Simulation summary

Crystal & Space group & System & Functional & Remark & Result & experiment \\
\hline
SrSCl & Immm & wavelength: 355, thickness: 2000, diameter: 50, bias: 3, gap: HSE06, bands: semilocal, electron mobility: 2.5, hole mobility: 2.5, permittivity: 9 & a device simulation on DFT inputs & with an input set by hand & electron drift mobility in the photodiode 2.5 cm2/V·s; μ$_{p}$ in the photodiode 2.5 cm2/V·s & - \\
BaAlBO4 & R3 & - & hybrid DFT (HSE06) & - & calculated smallest direct band-gap energy E$_{g}$,dir 6.11 eV; calculated band-gap energy (incl. SOC) 6.04 eV; density 4.21 g/cm^3; energy above the convex hull of competing phases 23 meV atom⁻¹ & - \\
(221)-oriented BiNbTi$_{2}$ surface & P4$_{2}$/mmc & - & DFT-LDA & - & surface energy 1.7 J m-2 & - \\
Ni$_{2}$Gd$_{7}$Te$_{2}$ & Imm2 & - & Boltzmann equation in r²SCAN & - & fraction of the phonon thermal conductivity carried by interband tunneling at room temperature (r2SCAN BTE) 7.49 %; average relative linewidth ⟨Γ/ω⟩ at room temperature from the r2SCAN phonon Boltzmann equation 1.57 % & - \\
SrNa$_{2}$Cl$_{4}$ & Cmc2$_{1}$ & - & DFT (r2SCAN) & - & average volume per atom 25 Å^3/atom & - \\
Ta$_{7}$InO$_{19}$ & P$\bar{6}$c2 & - & DD-r²SCANH with spin-orbit coupling & - & excess of the smallest direct bandgap over the fundamental bandgap at the DD-r2SCANH level 0.00 eV & - \\
Al & - & - & DFT (r2SCAN) & - & average volume per atom 16 Å^3/atom & volume 16.60 Å³/atom (diffraction) \\
thoreaulite (Ta$_{2}$SnO$_{6}$) & - & - & DFT (r2SCAN) & - & κ$_{ph}$,a (300 K, r2SCAN BTE) 2.68 W/mK; lattice thermal conductivity along the b axis at room temperature (BTE, r2SCAN) 2.88 W/mK; κ$_{ph}$ ∥ c (300 K, BTE, r2SCAN) 4.24 W/mK; κ-weighted median phonon MFP (r2SCAN, BTE, 300 K) 13.6 nm; average lattice thermal conductivity κ$_{L}$ at room temperature without isotope scattering (Boltzmann transport equation, r2SCAN) 3.28 W/mK; fractional four-phonon contribution to the inverse lifetime of heat-carrying phonons at room temperature from Boltzmann transport theory at the r2SCAN level 16.8 % & - \\
Pb$_{7}$Hg & Fm$\bar{3}$m & - & DFT (r2SCAN) & - & density 11.33 g/cm^3; energy above the convex hull of competing phases 11 meV atom⁻¹; cohesion energy 2.51 eV per atom; DOS at the Fermi level 0.41 per eV per atom & - \\
Fe$_{2}$K$_{4}$O$_{5}$ & P2$_{1}$/c & - & hybrid DFT (HSE06) & - & calculated smallest direct band-gap energy E$_{g}$,dir 4.39 eV & - \\
PtMgGd$_{2}$O$_{6}$ & P2$_{1}$/c & - & DFT (r2SCAN) & - & average volume per atom 12 Å^3/atom & - \\
(010)-oriented NbAlBa$_{4}$O$_{8}$ surface & Cmmm & - & DFT (r2SCAN) & - & ionization potential 2.9 eV & - \\
Pr3In2Sn3 & Cmcm & - & DFT (r2SCAN) & - & density 7.42 g/cm^3; energy above the convex hull of competing phases -27 meV atom⁻¹; DOS at the Fermi level 0.30 per eV per atom & - \\
MgTe & F$\bar{4}$3m & - & DFT (r2SCAN) & - & hydrostatic piezoelectric coefficient d$_{h}$ 0.0 pC/N; largest shear component of the piezoelectric tensor d$_{ij}$ 6.3 pC/N; maximum thickness-shear electromechanical coupling coefficient k² 1.2 %; sensor FOM (clamped thin film) 1.92 GV/m & - \\
Hf4N3 & R-3m & - & linear response in r²SCAN & - & r2SCAN electron-phonon coupling strength 0.54 & - \\
stibnite (Sb$_{2}$S$_{3}$) & - & - & HSE06, with r²SCAN's spin-orbit correction & - & calculated absorber energy bandgap (E$_{g}$) in the photodiode 1.76 eV & - \\